Calculated properties

compound, space group, functional, remark, formation energy [eV per atom], observed
Ir10VTa, C2/m, mBEEF, -, -0.4, -
Sn3S3Se2Te, P3m1, hybrid DFT (HSE06), doubtful: it includes the strain energy of another functional's geometry, -0.3, -
HfZrTiS6, P3m1, DFT (LDA), doubtful: it includes the strain energy of another functional's geometry, -1.6, -
AlAuHf, P-6m2, r²SCAN+rVV10, -, -0.6, -
BiSeCl, Pmmn, DFT (LDA), -, -0.7, -
CaCO3, Imm2, SevenNet-0 (machine-learned potential), -, -2.3, "CaCO3 (marble (calcite), R-3c): formation enthalpy -1207 kJ/mol (298 K)"
Ti2HfScC4, P2/m, MS0, -, -0.7, -
Ba3P2, P-3m1, DFT (r2SCAN), -, -1.2, Ba3P2 (phase not stated): formation enthalpy -118 kcal/mol (298 K)
Y3NbO7, Cmcm, hybrid DFT (HSE06), -, -3.5, -
SnPb2SSe2, P-3m1, BEEF-vdW, -, -0.6, -
CsRbAuI, F-43m, DFT (r2SCAN), -, -1.1, -
GaZn3InSe6, R3m, HSE06+D3(BJ), -, -0.7, -
α-WO3, P4/ncc, rev-vdW-DF2, -, -2.3, WO3 (P21/c): formation enthalpy -842.9 kJ/mol
YSrBaAsO6, F-43m, hybrid DFT (HSE06), -, -2.7, -
Ba3SeTe2, Immm, DFT (r2SCAN), -, -2.2, -
SrBaK2I6, C2/m, DFT (LDA), doubtful: it includes the strain energy of another functional's geometry, -1.9, -